Simulation summary

Q: What does PBEsol give for Y<sub>5</sub>SiSe<sub>5</sub> (#12)?
A: The theoretical E<sub>g</sub> is 0.00 eV.

Task: estimate the r2SCAN+D4 result for the Cd<sub>2</sub>Zn<sub>3</sub>SSe<sub>4</sub> (100) surface (#5) (film 9.1 angstroms in thickness).
Answer: theoretical E<sub>g</sub> 1.42 eV

Q: What does SCAN+rVV10 give for the (111) surface of Rh3Sn (Pm-3m) (11.3 Å film)?
A: The theoretical E<sub>g</sub> is 0.00 eV.

Q: What does HSE06 give for the Mn<sub>3</sub>Ga<sub>4</sub> (10-11) surface (#166) (film 10.6 angstroms in thickness)?
A: The theoretical E<sub>g</sub> is 0.00 eV.

Task: estimate the LDA (VWN) result for a 2D form of TiSe<sub>2</sub> (#166) (3L).
Answer: theoretical E<sub>g</sub> 0.00 eV
In experiments on TiSe2 (single layer, (1x1) normal phase, P-3m1), the band gap is 0.1 eV (monolayer, film, 300 K, ARPES).

Task: estimate the r2SCAN+rVV10 result for BaSrBi<sub>4</sub>O<sub>8</sub> (#8).
Answer: theoretical E<sub>g</sub> 3.02 eV

Q: What does PBEsol+DMFT give for MnFePdNi (#156)?
A: The theoretical E<sub>g</sub> is 0.00 eV.

Q: What does vdW-DF-C09 give for the B19 WIr (110) surface (film 8.2 angstroms in thickness)?
A: The theoretical E<sub>g</sub> is 0.00 eV.

Q: What does HSE06 give for MgAu<sub>7</sub>Al<sub>2</sub> (#139)?
A: The theoretical E<sub>g</sub> is 0.00 eV.

Q: What does HSE06 give for Pb<sub>5</sub>SnS<sub>6</sub> (#10)?
A: The theoretical E<sub>g</sub> is 0.48 eV.

Task: estimate the HSE06 result for the beta-WB (100) surface (#63) (film 6.3 angstroms in thickness).
Answer: theoretical E<sub>g</sub> 0.00 eV
Experiment gives bulk WB (β, orthorhombic Bf CrB-type, Cmcm) a band gap of 0 eV (metallic, no gap).

Task: estimate the HSE06 result for a (10-10) film of GaF3 (about 7 Å thick).
Answer: theoretical E<sub>g</sub> 6.47 eV

Task: estimate the PBEsol result for the YScCu (110) surface (#107) (film 14.1 angstroms in thickness).
Answer: theoretical E<sub>g</sub> 0.00 eV

Q: What does HSE06 give for a (100) slab of LaPtRhGe<sub>2</sub> (approximately 8 Å thick, indexed in the unit cell of the ordered structure)?
A: The theoretical E<sub>g</sub> is 0.00 eV.

Q: What does HSE06 give for the AgCu<sub>9</sub> (010) surface (#12) (film 5.4 angstroms in thickness)?
A: The theoretical E<sub>g</sub> is 0.00 eV.

Q: What does HSE06 give for ordered Sc<sub>0.75</sub>In<sub>0.25</sub>N (#15)?
A: The theoretical E<sub>g</sub> is 2.14 eV.

Q: What does HISS give for Mg<sub>3</sub>Y<sub>3</sub>CuZn<sub>2</sub> (#189)?
A: The theoretical E<sub>g</sub> is 0.00 eV.

Q: What does HSE06 give for AgCuIn2Te2S2 (Fmm2)?
A: The theoretical E<sub>g</sub> is 0.48 eV.

Q: What does HSE06 give for the Ag<sub>2</sub>Cu<sub>3</sub> (101) surface (#129) (film 11.3 angstroms in thickness)?
A: The theoretical E<sub>g</sub> is 0.00 eV.

Q: What does WC give for the Ta<sub>3</sub>WRu<sub>2</sub> (101) surface (#123) (film 12.0 angstroms in thickness)?
A: The theoretical E<sub>g</sub> is 0.00 eV.

Task: estimate the HSE06 result for the Pb<sub>6</sub>S<sub>5</sub>Te (110) surface (#10) (film 3.7 angstroms in thickness).
Answer: theoretical E<sub>g</sub> 1.20 eV

Q: What does HSE06 give for In3GaAs4 (P3m1)?
A: The theoretical E<sub>g</sub> is 0.35 eV.
In experiments on In3GaAs4 (alloy, F-43m), the band gap is 0.57 eV (13 K, photoluminescence).

Q: What does PBEsol give for the LaRu<sub>2</sub>GeN (100) surface (#63) (film 7.9 angstroms in thickness)?
A: The theoretical E<sub>g</sub> is 0.00 eV.

Task: estimate the PBEsol result for the Sc<sub>5</sub>GeTe<sub>4</sub> (100) surface (#87) (film 9.1 angstroms in thickness).
Answer: theoretical E<sub>g</sub> 0.00 eV

Q: What does PBEsol give for the (0001) surface of Pd3In (P63/mmc) (6.8 Å film)?
A: The theoretical E<sub>g</sub> is 0.00 eV.

Q: What does DD-RSH-CAM+SOC give for Sn3Ge3Cl16 (P1)?
A: The theoretical E<sub>g</sub> is 3.35 eV.

Task: estimate the PBEsol result for the (100) surface of SrRh2Zn2 (I4/mmm) (10.6 Å film).
Answer: theoretical E<sub>g</sub> 0.00 eV

Q: What does HSE12 give for the Y<sub>5</sub>CS<sub>5</sub> (100) surface (#12) (film 17.2 angstroms in thickness)?
A: The theoretical E<sub>g</sub> is 0.00 eV.

Q: What does PBEsol give for the MgHg<sub>3</sub>ZnTe<sub>5</sub> (11-20) surface (#160) (film 4.5 angstroms in thickness)?
A: The theoretical E<sub>g</sub> is 1.69 eV.

Task: estimate the HSE06 result for the Pd<sub>2</sub>ZnIn (110) surface (#225) (film 8.9 angstroms in thickness).
Answer: theoretical E<sub>g</sub> 0.00 eV

Task: estimate the HSE06 result for VSnO4 (I41md).
Answer: theoretical E<sub>g</sub> 2.59 eV

Q: What does HSE06 give for Mn<sub>2</sub>CoS<sub>6</sub> (#12)?
A: The theoretical E<sub>g</sub> is 0.00 eV.